According to rMGGAC, Al2SiSe [I-42d, #122] (at the lattice parameters of Al2SiTe) has a computed E_gap of 2.03 eV.

At the HSE level, CsSnBr3 [I4/mcm, #140] shows a ΔEf of -1.35 eV atom⁻¹.

At the PBEsol on HSE06 bands+SOC level, AlN [Fm-3m] shows an orientation-averaged electron mobility at room temperature of 807.9 cm2/V·s, an electron mobility (strain-plane average, 300 K) of 807.9 cm2/V·s, a μe,⊥(300 K) along the strain-plane normal of 807.9 cm2/V·s, a Tr(μh)/3 at room temperature of 70.22 cm2/V·s, an average μh in the strain plane at room temperature of 70.22 cm2/V·s and a μh (300 K, perpendicular to the strained plane) of 70.22 cm2/V·s. In the lab, AlN (P63mc) shows an electron mobility of 425 cm²/(V s). In the lab, AlN (wurtzite, P63mc) shows a hole mobility of 14 cm²/(V s) (300 K, intrinsic).

According to LDA, Ca3ZnAl3Sn2 [P-62m, #189] (remark: doubtful: it includes the strain energy of another functional's geometry) has a ΔEf of -0.47 eV atom⁻¹.

According to TM, AuHg2BSe4 [I-4, #82] has a volume per atom of 23.6 Å^3/atom.

According to HLE17, Y3Sc2InN6 [C2/m, #12] (under uniaxial strain of +3.6% in the [010] direction) has a computed lowest direct bandgap of 1.116 eV.

According to evGW@r2SCAN, Rb4Al3GaSi2Ge2 [Imm2] has a computed E_gap of 0.44 eV.

At the HSE level, Mg4NiRh [Cmmm] (-3% biaxial strain in the (010) plane) (remark: without LO-TO splitting) shows a top zone-centre optical mode of 334 cm⁻¹.

At the HSE level, Ca2PbCl6 [C2/m, #12] shows a computed E_gap of 4.80 eV.

According to SOGGA11, AuGaTe2 [I-42d, #122] (under uniaxial strain of +3.6% in the [110] direction) has a strain-induced change in total energy of 6.471 meV per atom and a uniaxial normal stress (compression negative) of 1.889 GPa.

At the rSCAN level, cubic HgTe [F-43m, #216] (under uniaxial strain of +1% in the [111] direction) shows a volume per atom of 35.9 Å^3/atom. Experiment gives unstrained HgTe (F-43m) a volume of 34.01 Å³/atom (diffraction).

According to r²SCAN, GaIn3As4 [P2/m, #10] has a volume per atom of 22.3 Å^3/atom.

At the AM05 level, Nb2Ru3Co [R-3m] (on the lattice of Nb2Fe3Co) shows a computed E_gap of 0.00 eV.

At the SevenNet-l3i5 (machine-learned potential) level, Cd2Hg2Se3Te [P3m1, #156] shows a lowest zone-center optical phonon frequency (negative if imaginary) of 19.96 cm⁻¹.

At the GGA-PBEsol level, NaLi7O4 [Imm2, #44] shows an average ε∞ of 3.077 and a directionally averaged long-wavelength refractive index of 1.754.

According to optB88-vdW, Ca3W2N6 [I4/mmm, #139] has an electronic density of states near the Fermi level (within about 0.4 eV) of 0.091 states/eV per atom.

At the GGA-PBEsol level, MgCdPb2P4 [I-4, #82] shows an incompressibility of 55 GPa.

According to HSE, In3BSb4 [I-42m, #121] has a ΔEf of 0.00 eV atom⁻¹.

According to r²SCAN, SrPdZn4 [P-6m2, #187] has a ΔEf of -0.37 eV atom⁻¹.

At the sX-LDA level, NaLiSe [F-43m, #216] shows a computed E_gap of 2.99 eV.

At the GGA-PBEsol level, Nb3CuN [Pm-3m, #221] (remark: without LO-TO splitting) shows a top zone-centre optical mode of 692 cm⁻¹.

At the GGA-PBEsol level, TiRu [Pnma, #62] shows a volume per atom of 14.6 Å^3/atom. Experiment gives TiRu (Pm-3m) a volume of 14.42 Å³/atom (diffraction).

According to DD-r2SCANH, ScAlN2 [P4/mmm, #123] (-1.2% biaxial strain parallel to (001)) has a computed lowest direct bandgap of 1.684 eV.

According to GLLB-SC, B3N2P [I-4m2, #119] (+4.5% strain along [100], no Poisson relaxation) has a computed E_gap of 1.78 eV.